Computed values

CdScS2 (space group R-3m, No. 166) by HSE06 → energy of formation -1.3 eV/atom
sodium antimonite (NaSbO2) (space group C2/c, No. 15) by r2SCAN → volume 15 Å³/atom
Sc5Co4Ni (space group P4/mmm, No. 123), +1.6% uniaxial strain along [100] by PBEsol+DMFT → largest lasting moment of a d shell in the paramagnet 0.328 μB, largest instantaneous moment of a d shell 1.444 μB, mass enhancement of the quasiparticles 1.564
ScZrTi2P2 (space group I4mm, No. 107) by HSE06 → lowest optical phonon at the zone centre (negative if imaginary) 174.2 cm⁻¹
WCo5 (space group P-62m, No. 189), on the lattice of CuCo5 by PBEsol (remark: without LO-TO splitting) → top optical phonon 317 cm-1
NaLi2GaI4 (space group I4/mmm, No. 139) by PET-OMat-S (machine-learned potential) → volume 32 Å³/atom
MgCd2HgTe4 (space group I-42m, No. 121) by LDA (VWN) → calculated smallest direct gap 0.510 eV
SnGe2SiS8 (space group P-4, No. 81) by r2SCAN → volume 25 Å³/atom
ZnSiSbAs (space group I212121, No. 24) by B1WC (remark: doubtful: it includes the strain energy of another functional's geometry) → energy of mixing from ZnSiAs2 and ZnSiSb2 in the I-42d structure 34.10 meV/atom
VOsPt2 (space group P4/mmm, No. 123) by WC → density of states within about 0.2 eV of the Fermi level 0.908 states/eV per atom, mean Fermi velocity 3.536 10⁵ m/s, spin polarisation near the Fermi level 33.32 %, largest spin moment on one atom 0.429 μB
In3GaSe2S2 (space group R3m), +3% uniaxial strain along [11-20], other dimensions held by PET-OMat-S+D3(BJ) (machine-learned potential) (remark: without LO-TO splitting) → top optical phonon 275 cm-1
Cu2CdGeSSe3 (space group Cm), at 2 GPa by HSE12s → calculated band gap 1.3 eV
Cd2Hg2ZnS5 (space group Imm2, No. 44) by PET-OMat-S (machine-learned potential) → lowest optical phonon at the zone centre (negative if imaginary) 23.23 cm⁻¹, mean lattice thermal conductivity at 300 K 1.610 W/(m K), mean lattice thermal conductivity at 300 K with a single isotope of each element 1.630 W/(m K)
zinc metasilicate (ZnSiO3) (space group Ibam, No. 72) by PBEsol → energy of formation -2.3 eV/atom; vs measured: ZnSiO3 (orthorhombic, Pbca): formation enthalpy -1232 kJ/mol
HfTi2V6Mn3 (space group Immm) by LDA → density of states within about 0.4 eV of the Fermi level 1.050 states/eV per atom
vanadium diantimonide (VSb2) (space group I4/mcm, No. 140), -1% biaxial strain in the (110) plane by HISS → lowest optical phonon at the zone centre (negative if imaginary) 123.4 cm⁻¹
Ti2Ru3Ga (space group P4/mmm, No. 123) by MACE-MPA-0 (machine-learned potential) → energy of formation -0.7 eV/atom
BeHgMnTe3 (space group Imm2, No. 44) by r2SCAN (remark: not the ground state) → net moment 0.8 μB/atom
arsenic(III) oxide (As2O3) (space group P31c, No. 159), at 5 GPa by PBEsol → static permittivity 16; vs measured: As2O3 (senarmontite type, Fd-3m) at ambient pressure: static permittivity 3.3
monoclinic HfO2 (space group P21/c), +3% shear strain between [100] and [010] by HISS+SOC → calculated smallest direct gap 6.595 eV; vs measured: unstrained HfO2 (monoclinic, P21/c): smallest direct gap 5.61 eV (powder, 300 K, diffuse reflectance)
CsRbSc2O4 (space group P-6m2) by AM05 → mean electron mass 0.48 m_e
Pb2MnTeO6 (space group Fm-3m, No. 225), on the lattice of Ba2MnTeO6 by HSE12 → net moment 0.5 μB/atom
PbGe2 (space group P-3m1, No. 164) by PBEsol (remark: without LO-TO splitting) → top optical phonon 242 cm-1
SnGeSi (space group P3m1, No. 156), +1% biaxial strain in the (0001) plane by SevenNet-l3i5 (machine-learned potential) → energy relative to the unstrained cell 1.652 meV/atom, mean in-plane stress, positive in tension 1.002 GPa